* MgTa3C4 (space group R-3m): r2SCAN calculated density 11.28 g/cc, E_coh per atom 7.43 eV/atom, D(E_F) 0.255 per eV per atom
* NaPd₃O₄ (space group Pm3̄n): PBE shear modulus μ 56 GPa, Young's modulus (Y) 151 GPa
* NiFe2F8 (space group Immm): PBE magnetization M 0.0 μB/atom
* RbPd₂H₂ (space group I4/mmm): r2SCAN volume 17 Å^3/atom
* LaNb6Se8 (space group R-3): PBE formation energy -0.9 eV/atom
* RaTiO₃ (space group C222₁): r2SCAN calculated density 7.43 g/cc, formation energy with respect to competing phases -26 meV/atom, E_coh per atom 6.23 eV/atom
* TlTaS₃ (space group Pnma): r2SCAN+rVV10 volume 23 Å^3/atom [experiment: volume = 22.97 Å³/atom (diffraction)]
* rutile tin dioxide (space group P4₂/mnm): r2SCAN computed direct band gap 1.77 eV [experiment: band gap = 3.54 eV]
* BaH2 (space group Fm-3m): HSE06 computed E_g 2.3 eV
* Li₃CuMo₂O₈ (space group R3̄m): r2SCAN computed direct band gap 1.45 eV
* LiMn₂Al (space group F4̄3m): r2SCAN formation energy -0.2 eV/atom
* AgSbBr6 (space group R-3): HSEsol computed E_g 1.3 eV
* KNbO₂ (space group R3̄m): r2SCAN with spin-orbit coupling valence-band-edge spin splitting calculated with r²SCAN 0.000 meV, α_R (VBM, r2SCAN) 0.00 eV Å, r2SCAN spin splitting at the conduction band minimum 0.000 meV, Rashba parameter at the conduction band minimum (r2SCAN) 0.00 eV Å, valley splitting Δ_v of the valence band edge at the r²SCAN level 0.000 meV
* VWC₂ (space group P6₃/mmc): PBE magnetization M 0.0 μB/atom
* NaBa (space group Cmcm): PBE formation energy 0.0 eV/atom
* Ba3Ti3O6(BO3)2 (space group P-62m): the RPA on formation and cohesion (on PBEsol's orbitals) (remark: from hcp Ti) formation energy from exact exchange plus RPA correlation (EXX+RPA) -3.14 eV/atom
* CsBiSe₂ (space group R3̄m): r2SCAN volume 34 Å^3/atom
* Rb₂LaSbSe₄ (space group Cm): r2SCAN calculated density 4.70 g/cc, formation energy with respect to competing phases 39 meV/atom, E_coh per atom 3.68 eV/atom
* Zr5Al3 (space group I4/mcm): PBE calculated density 5.39 g/cc, formation energy with respect to competing phases 39 meV/atom, E_coh per atom 5.54 eV/atom, D(E_F) 1.06 per eV per atom [experiment: Zr5Al3 (phase not stated): density = 5.392 g/cm³ (X-ray density)]
* LaN₂ (space group P4₂/mnm): PBE calculated density 5.88 g/cc, formation energy with respect to competing phases -13 meV/atom, E_coh per atom 5.80 eV/atom, D(E_F) 0.50 per eV per atom
* KPdF3 (space group I4/mcm): r2SCAN maximum atomic magnetic moment μ_max 1.24 Bohr magnetons, volume magnetization μ_0M 0.00 T, FM stabilisation energy against the most favourable competing order -316 meV per magnetic atom
* LaScTe₃ (space group Pnma): BEEF-vdW volume 33 Å^3/atom
* CsMnHO (space group Ima2): r2SCAN maximum atomic magnetic moment μ_max 3.53 Bohr magnetons, volume magnetization μ_0M 0.00 T, FM stabilisation energy against the most favourable competing order -151 meV per magnetic atom
* Rb₂CrBrCl₃ (space group Aea2): r2SCAN+U+rVV10 (remark: the magnetic order is undecided) magnetization M 0.6 μB/atom
* Rb₂CoH₅ (space group Fmm2): r2SCAN computed E_g 1.0 eV
* Y₃MgCo₄ (space group Pmm2): r2SCAN formation energy 0.0 eV/atom
* MgNi₃GeSe₂ (space group R3̄m): r2SCAN volume 16 Å^3/atom
* Cs₂GeI₂Br₄ (space group P4/mmm): HSE06 with spin-orbit coupling energy gap E_g from the HSE06 hybrid functional with spin–orbit interaction 0.65 eV, HSE06 spin-splitting energy ΔE at the VBM 0.000 meV, HSE06 Rashba coefficient α_R at the VBM 0.00 eV Å, HSE06 spin splitting at the conduction band minimum 0.000 meV, α_R (CBM, HSE06) 0.00 eV Å, HSE06 VBM valley splitting 0.000 meV
* Sr3CaSn2 (space group P42/mcm): r2SCAN volume 41 Å^3/atom
* K₂YIO₆ (space group Fm3̄m): PBE volume 14 Å^3/atom
* monoclinic MoO2 (space group P21/c): r2SCAN+rVV10 average discharge voltage to a 0.05 V cutoff vs. Li metal 1.39 V, specific capacity for lithium down to 0.05 V 838 mAh/g, volume expansion on discharge to 0.05 V vs. Li metal 93 %
* Li₇Fe₆O₁₂F (space group R3̄): r2SCAN+U calculated density 4.28 g/cc